BaAl2Te4 (P4/nbm): theory against experiment

Volume. Measurements give 34.77 Å³/atom (diffraction). Calculations give 35.74 Å³/atom with HSE06 hybrid DFT, 35.04 Å³/atom with r2SCAN+rVV10, 31.9 Å³/atom with PBEsol+D3(BJ), 33.98 Å³/atom with PET-OMAD-S (machine-learned potential), 36.05 Å³/atom with r2SCAN meta-GGA, 36.59 Å³/atom with PET-OMat-S (machine-learned potential), 32.78 Å³/atom with DFT-LDA, 33.91 Å³/atom with DFT (PBEsol), 35.91 Å³/atom with r2SCANh, 36.31 Å³/atom with DFT (PBE), 34.18 Å³/atom with HSEsol, 35.52 Å³/atom with HISS, 32.83 Å³/atom with HSE06+D3 and 34.52 Å³/atom with N12.

Lattice constant c. In the lab it is 6.713 Å (diffraction). Calculations give 6.723 Å with HSE06 hybrid DFT and 6.741 Å with r2SCAN meta-GGA.

Lattice constant a. In the lab it is 8.516 Å (diffraction). Calculations give 8.652 Å with r2SCAN meta-GGA and 8.627 Å with HSE06 hybrid DFT.